Simulation summary

1. CoPt2Cu [I-4m2]: SevenNet-l3i5 (machine-learned potential) (remark: without LO-TO splitting) ω$_{max}$(Γ) 192 cm⁻¹
2. Cu$_2$NiSn [Cmcm], under biaxial strain of -1% in the (001) plane: DFT (PBE) V/N 14 Å3/atom; vs experimental value: unstrained Cu2NiSn (Fm-3m): volume 13.26 Å³/atom (diffraction)
3. ordered In$_{0.5}$Al$_{0.5}$N [P3m1], ε = +2% along [0001], all other strain components zero: GW (G0W0 from PBE) computed direct band gap 1.506 eV; vs experimental value: In0.5Al0.5N (alloy, wurtzite, P63mc): optical gap 2.56 eV (film, sputtered on sapphire, degenerate n-type 10^20-10^21 cm-3, Burstein-Moss shifted)
4. ordered PbS$_{0.5}$Se$_{0.5}$, two-dimensional crystal, +2% in-plane uniaxial strain perpendicular to the shortest lattice vector, other dimensions fixed: DFT (PBEsol) (remark: doubtful) strain energy per atom 2.623 meV/atom, σ$_{2D}$ (uniaxial, tensile positive) 0.883 N/m
5. Li$_3$Ag [P6$_3$/mmc]: DFT (PBEsol) ΔH$_f$ -0.1 eV/atom
6. ordered Sn$_{0.25}$Ge$_{0.75}$O$_2$ [C2/m]: HSEsol computed E$_{gap}$ 2.6 eV
7. PbHfO$_2$S [P4/mmm], at 3 GPa: DFT (PBE) electron effective mass m* 0.18 m_0
8. norsethite BaMgC$_2$O$_6$ [R$\bar{3}$c], at 16 GPa: PBE0@PBE computed E$_{gap}$ 7.0 eV
9. titanium [Im$\bar{3}$m]: r2SCAN meta-GGA V/N 17 Å3/atom; vs experimental value: volume 17.68 Å³/atom (298 K, diffraction)
10. Sn$_8$S$_2$Se$_3$Te$_3$ [Pmm2]: DFT (PBE) V/N 30 Å3/atom
11. HfGe2SiO8 [C2]: MACE-MPA-0 (machine-learned potential) V/N 18 Å3/atom
12. ordered Mg$_{0.5}$Zn$_{0.5}$O [P$\bar{4}$m2]: DFT (PBE) unit-cell parameter a 3.283 Å, cell parameter along the c axis 4.549 Å, density 4.121 g/cm3, average nearest-neighbor distance ⟨d$_{NN}$⟩ 1.992 Å, minimum first-shell distance around O 1.987 Å, longest O bond length in the first coordination shell 2.007 Å